DFT results

Crystal & Space group & System & Method & Remark & Calculated E$_g$^dir [eV] & lab value \\
\hline
Ga2 Se1 Te1 & R3m & free-standing 2D crystal, 3-layer & HSE06 hybrid DFT & - & 1.326 & GaTe0.5Se0.5 (alloy, monoclinic, C2/m): band gap 1.8 eV (nanostructure, photoluminescence) \\
alpha-Al$_2$O$_3$(0001) slab & - & film thickness 4.4 Å & DFT (PBEsol) & - & 3.404 & bulk Al2O3 (hR10, R-3c): band gap 8.7 eV (ceramic, >99% purity) \\
Sb2 Se1 Te2 & R3m & free-standing 2D crystal, 3-layer & r2SCAN+rVV10 & - & 0.184 & bulk Sb2 Se1 Te2 (R-3m): band gap 0.34 eV (296 K, optical transmission) \\
alpha-GeTe(11-20) slab & R3m & film thickness 6.3 Å & HSEsol & - & 1.052 & - \\
HfSn2Se6 & C2/m & - & optB88-vdW & doubtful: the gap is so narrow that the bands may be crossed or inverted & 0.271 & - \\
SiO2 & Cc & - & LAK & - & 5.979 & SiO2 (P42/mnm): optical gap 8.75 eV (single crystal, 290 K, optical absorption threshold) \\
Ge1 O4 Sn1(110) slab & I4$_1$md & film thickness 7.0 Å & DFT (PBE) & - & 1.679 & - \\
Mg1 S1 & P6$_3$mc & - & HSE06@PBE & - & 4.365 & - \\
Na2LiGa3S3Se3 & P31m & (10-10) surface, 5.6 Å film & HSE06@PBE & doubtful: the cells may differ in a second way, such as a distortion that only some of them made, so their differences needn't come from the stated change & 3.197 & - \\
CsCl-type CsI(110) slab & - & film thickness 19.1 Å & PBE0@PBE & - & 5.197 & bulk CsI (Pm-3m): band gap 6.2 eV \\
O5 Ta2(010) slab & Pmmn & film thickness 6.6 Å & HSE06@PBE & - & 4.724 & bulk O5 Ta2 (Amm2): band gap 4.0 eV (powder, diffuse reflectance) \\
chalcopyrite CuInS$_2$(110) slab & - & film thickness 9.9 Å & DFT-LDA & - & 0.529 & bulk CuInS2 (chalcopyrite, I-42d): band gap 1.5 eV (298 K) \\
beta-NaFeO2-type MgSiN$_2$(100) slab & - & film thickness 13.2 Å & DFT (PBE) & - & 2.349 & MgSiN2 (Pna21): smallest direct gap 6.35 eV (film, optical transmittance) \\
Hg1 S1 Se1 Zn1(11-20) slab & P3m1 & film thickness 6.0 Å & HSEsol & - & 2.467 & - \\
In2 P1 Sb1 & - & (11-20)-oriented film, ~9 Å thick ({110} of the parent cubic lattice), outermost Sb replaced by As & DFT (PBEsol) & - & 0.907 & - \\
Al2 Bi2 Cl8 Cu2 S3 & P6$_3$/m & - & HSE06 hybrid DFT & - & 2.215 & - \\
2H-PbI$_2$ & - & free-standing 2D crystal, 4-layer & HSE06@PBE & - & 2.892 & bulk PbI2 (P-3m1): band gap 2.3 eV \\
Cd4S2SeTe & Cm & (010) surface, 6.4 Å film & HSE06@PBE & - & 2.483 & - \\
Br1 P1 Ti1 & P3m1 & free-standing 2D crystal, 3-layer & r2SCAN+D3(BJ) & - & 0.467 & - \\
CuPt-ordered Ga$_2$PAs(11-20) slab & - & film thickness 6.0 Å & r2SCAN meta-GGA & - & 0.841 & GaP0.5As0.5 (alloy, F-43m): smallest direct gap 2.04 eV (polycrystal, 1e+17 carriers per cm³, 300 K, electroreflectance) \\
Al1 B1 N2 & P3m1 & - & HSE06 hybrid DFT & - & 6.569 & - \\
α-SnSe & - & free-standing 2D crystal, 3-layer & HSE06 hybrid DFT & - & 1.429 & bulk SnSe (orthorhombic, Pnma): smallest direct gap 1.2 eV (300 K) \\
cadmoselite (CdSe) & - & (11-20) surface plane, film thickness 6.4 Å & DFT (PBE) & - & 1.765 & bulk CdSe (α, P63mc): band gap 1.74 eV (298 K) \\
Al5 As4 P1(11-20) slab & R3m & film thickness 4.0 Å & HSE03 & - & 2.662 & - \\
As1 I1 Mg2(11-20) slab & R3m & film thickness 8.8 Å & HSE06 hybrid DFT & - & 2.084 & - \\
In1 P1 & - & (110)-oriented film, t ≈ 13 Å, outermost P atoms replaced with As & HSE06@PBE & - & 1.452 & - \\
NaNbO3 & - & (10-11) film, about 9 Å thick & HSE06@PBE & - & 5.878 & - \\
Hf1 O4 Zr1(010) slab & P2$_1$/m & film thickness 3.6 Å & HSE06@PBE & - & 5.649 & - \\
Al2 As1 P1(11-20) slab & R3m & film thickness 9.9 Å & HSE06 hybrid DFT & - & 1.972 & - \\
Al1 N1 & - & - & PBE+D3 & - & 4.351 & band gap 6.2 eV (2H, direct) \\
Cd2 S2 Se1 Zn1(100) slab & Imm2 & film thickness 4.1 Å & PBE+D3(BJ) & - & 2.211 & - \\
GaAlAs2 & R3m & (11-20) surface, 4.0 Å film & HSE06 hybrid DFT & - & 2.651 & - \\